compound	symmetry	system	method	remark	result	expt.
Y2ScC	C2/c	-	r2SCAN	-	ΔEf -0.30 eV atom⁻¹	-
Pt3Ni3Ge2Si4	Pmm2	As_Si defect (site 3 of 4), substitution level 1/16	r2SCAN	-	DOS near EF (about ±0.4 eV) 0.291 states/eV per atom	-
Ag3Br3Cl2	Cm	-	HSE06	-	computed energy gap 0.00 eV	-
Cd2ZnS2Se	R3	P_Se defect (next to 4 Cd), substitution level 1/4	HSE06	-	computed widest gap in the density of states around EF 1.614 eV; computed ε(lowest unoccupied) − ε(highest occupied) 0.000 eV	-
Y4Ir2Pd	R-3m	-	PBEsol	without LO-TO splitting	highest optical phonon frequency at Γ 188 cm^-1	-
TiIrCoAl	P4mm	Cu substituting for Ir, 1 in 8	HSE06	doubtful: it includes the strain energy of another functional's geometry	substitution energy E_sub 1.52 eV	-
Au2Ag3	I4/mmm	Pt_Ag defect (next to 4 Ag and 8 Au), substitution level 1/15	vdW-DF3-opt1	doubtful: it includes the strain energy of another functional's geometry	substitution energy E_sub 0.19 eV	-
BSe	P-3m1	sheet, 3 layers thick	rVV10	-	harmonic average of the effective mass of holes over crystal directions 4.738 m0	-
TiVO4	Pmma	(100) facet, slab thickness = 7.6 Å	r2SCAN+rVV10	doubtful: it includes the strain energy of another functional's geometry	E_surf 0.84 J/m²	-
Ru5Rh	C2/m	(100) facet, slab thickness = 12.3 Å	r2SCAN	-	vacuum work function 5.09 eV	-
ordered Cd0.5Zn0.5S0.25Se0.75	P3m1	Bi_Se defect (next to 4 Zn), substitution level 1/12	TASK	doubtful: the moment doesn't fit the electron count, so bands are partly filled on this k-mesh	net magnetic moment of the simulation cell (spin only) 0.800 μB; largest single-site spin moment (m_max) 0.263 μB	-
Sc4Pd2NiZn	R-3m	(11-20) surface, 11.5 Å film	optPBE-vdW	-	DOS near EF (about ±0.2 eV) 0.832 states/eV per atom	-
Mn5Si3-type Zr5Si3	P63/mcm	As substituting for Si, 1 in 12	PBEsol	-	substitution energy E_sub -0.60 eV	-
Mn3SnC	Cmcm	-	HSE06	doubtful: it relaxed to a cell whose proportions differ from the given one's by over 8%	ΔEf 0.13 eV atom⁻¹	-
ZnPbTi4N2	P-6m2	-	r2SCAN+rVV10	-	DOS near EF (about ±0.4 eV) 0.556 states/eV per atom	-
Mg8MnNi15	R-3m	-	r2SCAN	doubtful	spin polarization near the Fermi level -3.43 %	-
ZrSnS4	-	Ga_Sn defect in a sheet, substitution level 1/6	PET-OMat-S (machine-learned potential)	-	substitution energy E_sub 0.35 eV	-
Co4PtNi2	R3m	(11-20) surface, 5.1 Å film	r2SCAN	-	E_surf 2.20 J/m²	-
Rb2NaRhCl6	P-3m1	(10-10) facet, slab thickness = 12.0 Å	PBEsol	-	ionisation energy 5.18 eV	-
ScTe	P4/nmm	(110) facet, slab thickness = 5.6 Å	PET-OMAD-S (machine-learned potential)	doubtful	E_surf 0.33 J/m²	-
L12 MnPt3	-	Co_Mn defect, substitution level 1/8	HSE06	doubtful: the run may have ended in a false, metastable or unconverged electronic or spin state	DOS near EF (about ±0.4 eV) 0.525 states/eV per atom; spin polarization near the Fermi level 2.14 %; net magnetic moment of the simulation cell (spin only) 37.95 μB	-
Sc3ZnAl3Si2	P-62m	(10-10) surface, 11.6 Å film	PBEsol	-	E_surf 1.46 J/m²	-
α-Si3N4	-	Zn_Si defect (site 1 of 2), substitution level 1/12	SCAN	-	computed widest gap in the density of states around EF 4.512 eV; computed ε(lowest unoccupied) − ε(highest occupied) 0.028 eV	undoped Si3N4 (P31c): optical gap 5.6 eV (powder, diffuse reflectance edge)
ordered MoSe0.5Te1.5	Cm	-	r2SCAN+rVV10	-	volume 24.5 A^3/atom	-
half-Heusler TiIrAs	F-43m	-	r2SCAN	doubtful	effective mass of electrons 0.24 m0	-
Hf4Mn	I4/m	(110) facet, slab thickness = 10.9 Å	HSE06	-	vacuum work function 3.75 eV	-
SrNi2Ge	P6_3/mmc	Ge_Ni (q = 0) defect, pure-element reservoirs, 32-atom supercell	HSE06	doubtful: it includes the strain energy of another functional's geometry	E_f 0.18 eV	-
ordered In0.75Al0.25As	R-3m	Al_In (q = 0) defect (site 1 of 2), 32-atom supercell	rSCAN	-	DOS near EF (about ±0.4 eV) 0.442 states/eV per atom	-
CoAuSn4	P4/mmm	-	HSE06	-	DOS near EF (about ±0.2 eV) 0.376 states/eV per atom	-
Ga10Al6PSe13S2	Pm	close pair	r2SCAN+D3(BJ)	-	d_min(P–P) 3.744 Å	-
LaGaAl3	I4mm	(100) facet, slab thickness = 8.5 Å	r2SCAN	-	DOS near EF (about ±0.2 eV) 0.429 states/eV per atom	-
Y3Co	Pnma	-	BEEF-vdW	-	DOS near EF (about ±0.4 eV) 1.168 states/eV per atom	-